Computed values

## AlWN<sub>2</sub> (P3m1, #156), +3% biaxial strain in the (0001) plane
SevenNet-0 (machine-learned potential) results
mean atomic volume: 12.1 Å^3/atom

## LuNbO4 (P2/c)
HSE06@PBE results
calculated energy band gap: 5.47 eV

## Pd<sub>5</sub>ZnBr<sub>2</sub>, two-dimensional (2D) nanosheet
PBE results
density of states within about 0.2 eV of the Fermi energy: 0.823 states/eV per atom

## B2 TaRu
LDA results
remark: without LO-TO splitting
highest optical phonon frequency at Γ: 142 cm^-1

## Sr2HfTiO6 (P4/mmm)
LDA results
remark: doubtful
reciprocal of the direction-averaged inverse hole effective mass: 1.223 m_e

## GaInSc<sub>4</sub>N<sub>6</sub> (Cm, #8)
PBEsol results
formation energy: -1.35 eV per atom

## NbMnP<sub>2</sub> (P-3m1, #164)
WC results
magnetic moment: 0.42 μ_B/atom

## rutile TiO2 (P42/mnm), +1.8% shear strain between [110] and [001]
PET-OMAD-S+D3(BJ) (machine-learned potential) results
remark: without LO-TO splitting
highest optical phonon frequency at Γ: 800 cm^-1
measured: unstrained TiO2 (P42/mnm): highest zone-centre phonon 828 cm⁻¹ (300 K, polarised Raman)

## Ti<sub>3</sub>Zr<sub>2</sub>HfN<sub>6</sub> (P3m1, #156), -0.5% biaxial strain in the (11-20) plane
PBE results
out-of-plane strain normal to (11-20): 0.341 %

## ordered Sc<sub>0.8</sub>Al<sub>0.2</sub>N (Immm, #71), +4.5% biaxial strain in the (001) plane, other dimensions held
MACE-MPA-0 (machine-learned potential) results
E<sub>strain</sub>: 64.59 meV per atom
avg. in-plane stress (+ = tension): 19.25 GPa

## SnSeS (P3m1, #156)
r²SCAN+D3(BJ) results
cell parameter a: 3.743 Å
c: 12.17 Å
calculated density: 5.169 g/cm3
⟨d<sub>NN</sub>⟩: 2.626 Å

## Mg2ZnN2 (I4/mmm)
PBE results
calculated E<sub>g</sub> (direct): 0.517 eV